When Na2AgI3 (P-3m1) is calculated with MACE-MPA-0 (machine-learned potential), the volume is 32.8 A^3/atom. When W2V3C5 (I-4m2) is calculated with PBEsol, the heat of formation is 0.28 eV per atom. We ran PBEsol+D3(BJ) on In2SeS (R3m) and found that its heat of formation is -0.54 eV per atom. We ran PBE on InAlN2 (P3m1) (under biaxial strain of +2% in the (11-20) plane) and found that its strain energy per atom is 9.940 meV atom⁻¹ and its ⟨σ∥⟩ (tension positive) is 5.869 GPa. When NaLi5P2 (P3m1) (under biaxial strain of +2% in the (0001) plane) is calculated with mBJ, the calculated band gap is 2.02 eV. We ran r2SCAN+rVV10 on Hf3Zr2Se10 (P-3m1) and found that its volume is 25.4 A^3/atom. When an atomically thin sheet of TiGePTe2 is calculated with PBEsol, the lowest optical-branch frequency at the BZ center (negative for an imaginary mode) is 51.01 cm-1. We ran PBE on Ag2CuSn (P2_1/m) (under biaxial strain of +2.4% in the (001) plane) and found that its longest Sn–neighbour distance in the first coordination sphere is 3.119 Å and its strain perpendicular to the (001) plane is -3.632 %. When MgZnO2 (P4/mmm) (-4.5% strain along the [100] axis, no transverse cell relaxation) is calculated with rigid-ion Morse (force field), the strain energy per atom is 21.30 meV atom⁻¹ and the tension-positive uniaxial stress is -17.26 GPa. We ran PBE+D3(BJ) on WZrS2Se2 (Pm) and found that its volume is 20.5 A^3/atom. When InGaPAs (P3m1) (under 4 GPa) is calculated with HSE06+D3(BJ), the calculated direct band gap is 0.910 eV. When Ga3P2As (P3m1) is calculated with r2SCAN, the calculated band gap is 1.47 eV. We ran PBEsol on Cs2CdZnO3 (Pc) and found that its volume is 18.4 A^3/atom. When monoclinic ZrO2 (P21/c) is calculated with revPBE (remark: doubtful), the hole effective mass mh* harmonically averaged over directions is 2.761 m0. We ran AM05 on GeSi9 (I-4) (lattice parameters set to SnSi9 values) and found that its calculated direct band gap is 1.248 eV. When β-Si3N4 (+2% biaxial strain parallel to (10-10), zero out-of-plane strain) is calculated with PBEsol (remark: doubtful), the strain energy per atom is 14.49 meV atom⁻¹. We ran r2SCAN+rVV10 on BAs (P63/mmc) and found that its lowest optical-branch frequency at the BZ center (negative for an imaginary mode) is 30.17 cm-1. We ran PBEsol on AlB2N3 (Cmc2_1) and found that its heat of formation is -1.13 eV per atom. When CoFe (Pm-3m) is calculated with LAK, the density of states within about 0.2 eV of the Fermi energy is 0.269 states/eV per atom, the average electron speed at the Fermi level is 7.148 10⁵ m/s, the spin polarization ratio near the Fermi energy is -1.68 % and the highest spin magnetic moment among all atomic sites is 3.147 μ_B. As measured, it has an ordered moment of 3 μB (CuZn type, for Fe, ordered state). We ran PBEsol on InGaAlSb3 (Imm2) (+1% biaxial strain in the (100) plane) (remark: without LO-TO splitting) and found that its highest optical phonon frequency at Γ is 310 cm-1. When GeSc2Te4 (I-4m2) is calculated with PBE (remark: doubtful: the gap is so narrow that the bands may be inverted), the conduction-band effective mass is 0.41 m0. We ran optB86b-vdW on ScGe2GaTe5 (P3m1) and found that its calculated band gap is 0.00 eV. When Na2AgBi3S6 (C2/m) (under biaxial strain of -1% in the (001) plane) is calculated with HSE06 (remark: doubtful: the step to a band edge, which was taken from another method's bands, may not hold here), the calculated band gap is 1.56 eV. We ran SevenNet-l3i5 (machine-learned potential) on GaAlNP (Pmm2) and found that its volume is 15.2 A^3/atom. When alpha-GaN (under biaxial strain of +1.5% in the (0001) plane) is calculated with PBE, the strain perpendicular to the (0001) plane is -0.668 %. We ran LDA on TaNbGa6 (P4/mmm) and found that its density of states within about 0.2 eV of the Fermi energy is 0.161 states/eV per atom. When In5N3As2 (I-4m2) is calculated with PBEsol, the c33 is 100.0 GPa, the c44 is 33.90 GPa, the Hill-averaged Poisson ratio is 0.358, the Vickers hardness HV from an empirical formula is 4.069 GPa, the longitudinal sound speed in the polycrystalline material is 4.416 km s⁻¹ and the shear sound speed (polycrystalline) is 2.076 km s⁻¹. When vacancy-ordered double perovskite Cs2SnCl6 (-3% biaxial strain parallel to (110), zero out-of-plane strain) is calculated with PBE, the strain energy per atom is 4.292 meV atom⁻¹ and the ⟨σ∥⟩ (tension positive) is -0.727 GPa. We ran vdW-DF2 on WMoO6 (P4/mmm) (under 7.5 GPa) and found that its density of states within about 0.2 eV of the Fermi energy is 0.110 states/eV per atom. We ran PBE+D3(BJ) on Ga2TeSe (P3m1) (+1.6% strain along the [11-20] axis, no transverse cell relaxation) and found that its strain energy per atom is 1.458 meV atom⁻¹ and its tension-positive uniaxial stress is 1.194 GPa. We ran MACE-MPA-0 (machine-learned potential) on face-centered cubic La and found that its volume is 36.8 A^3/atom. Experimentally, La (Fm-3m) has a volume of 37.13 Å³/atom (diffraction). We ran HSE06 on GeS (Fm-3m) (lattice parameters set to GeSe values) and found that its calculated direct band gap is 0.627 eV. When unstrained GeS (Pnma) is measured, the smallest direct gap is 1.7 eV (single crystal, 20 K, photoreflectance).